Within PBEsol, Cr5Al2CN2 (space group R-3m) (no spin) is found to have a cell parameter a of 2.835 Å, a c of 44.41 Å, a theoretical density of 5.703 g/cm³ and a mean nearest-neighbour distance of 2.072 Å.

Within HSE06, Mg2CuScS4 (space group I-42m) is found to have a computed E_gap of 3.23 eV.

Ru3PtAl4 (space group R-3m, #166) was studied in PET-OMat-S (machine-learned potential), where its elastic stiffness c44 equals 110.0 GPa, its νH equals 0.260, its longitudinal wave speed cL in a polycrystal equals 6.130 km/s, its transverse sound velocity vt of the polycrystalline aggregate equals 3.490 km/s and its θD from the mean sound velocity equals 483.1 K.

AgSbS16F6 (space group C2/c) was studied in rVV10 (remark: without LO-TO splitting), where its top zone-centre optical mode equals 590 cm⁻¹.

Within PBEsol, YPtNi3Pd (space group Imma, #74) is found to have a computed E_gap of 0.00 eV.

Within WC, Zr2PbC MAX phase is found to have an average DOS within approximately ±0.2 eV of the Fermi level of 0.429 states/eV per atom.

Within EAM (force field), Ta5W2 (space group C2/m, #12) is found to have a cell volume per atom of 17.3 Å³/atom.

InAl2BN4 (space group Cm, #8) was studied in LAK, where its directional harmonic mean hole mass ⟨1/mh*⟩⁻¹ equals 0.876 mₑ.

Within rVV10, CBrN (space group Pmmn, #59) (-1.6% biaxial strain in the (010) plane) is found to have a strain energy Es of 1.850 meV/atom and a mean in-plane stress (negative in compression) of -0.924 GPa.

Zr2PdCu (space group P4/mmm, #123) was studied in BEEF-vdW, where its average DOS within approximately ±0.2 eV of the Fermi level equals 1.163 states/eV per atom and its average Fermi velocity equals 3.124 10⁵ m/s.

MgGa2SnO6 (space group P-3m1) was studied in TASK, where its directional harmonic mean hole mass ⟨1/mh*⟩⁻¹ equals 1.663 mₑ and its median energy of optical transitions equals 11.90 eV.

SnSiO4 (space group P312, #149) was studied in PBEsol, where its cell volume per atom equals 19.5 Å³/atom.

CrSCl (space group Pmmn, #59) (+0.5% biaxial strain in the (001) plane) was studied in LDA, where its largest atomic spin magnetic moment equals 2.717 μ_B, its spin-orbit-induced magnetic anisotropy energy (positive for an easy axis) equals -0.010 meV/atom, its MCA energy density (+ easy axis, − easy plane) equals -0.082 MJ/m³ and its orbital contribution to the magnetic moment of the most magnetic element equals -0.030 μ_B.

Within SevenNet-0 (machine-learned potential), VPt4Ni3Si4 (space group Pm) is found to have a formation energy per atom of -0.64 eV/atom.

SrNb6O16 (space group Amm2, #38) was studied in r²SCAN, where its formation energy per atom equals -2.97 eV/atom.

Within MS2, LiYbTe2 (space group Fd-3m) (remark: doubtful: it includes the strain energy of another functional's geometry) is found to have a relative energy E_rel (reference: R-3m ordering) of 0.140 meV/atom.

PdZn (space group Pmmn) was studied in r²SCAN, where its transverse sound velocity vt of the polycrystalline aggregate equals 1.798 km/s and its θD from the mean sound velocity equals 249.4 K.

Within PBEsol, V3Si5Ge (space group C2) is found to have a formation energy per atom of -0.52 eV/atom.

ScIn3C3 (space group P63/mmc, #194) was studied in PBEsol (remark: without LO-TO splitting), where its top zone-centre optical mode equals 641 cm⁻¹.

Within r²SCAN, KScS2 (space group C2, #5) (on the lattice of KAlS2) (remark: doubtful) is found to have a directional harmonic mean hole mass ⟨1/mh*⟩⁻¹ of 1.928 mₑ.

Within EAM (force field), AgCo4 (space group I4/m) (-3% biaxial strain in the (001) plane) is found to have a strain energy Es of 7.951 meV/atom and a mean in-plane stress (negative in compression) of -3.799 GPa.

SbBPAs (space group R3m) was studied in HSE06, where its average DOS within approximately ±0.2 eV of the Fermi level equals 0.189 states/eV per atom and its average Fermi velocity equals 15.45 10⁵ m/s.

Within PET-OMAD-S (machine-learned potential), GeGa2S4 (space group I-4m2, #119) is found to have a formation energy per atom of -0.40 eV/atom.

Within r²SCAN, VO2 (space group P21/c, #14) is found to have a cell parameter a of 4.739 Å, a lattice parameter b of 4.791 Å, a c of 4.941 Å, a theoretical density of 5.007 g/cm³, a mean nearest-neighbour distance of 1.913 Å and a β (conventional cell) of 101.2 °. When it is measured, a = 5.759, b = 4.531, c = 5.391 Å (single crystal, 300 K, synchrotron single-crystal X-ray diffraction, on the paper's own axes) and the density is 4.65 g/cm³.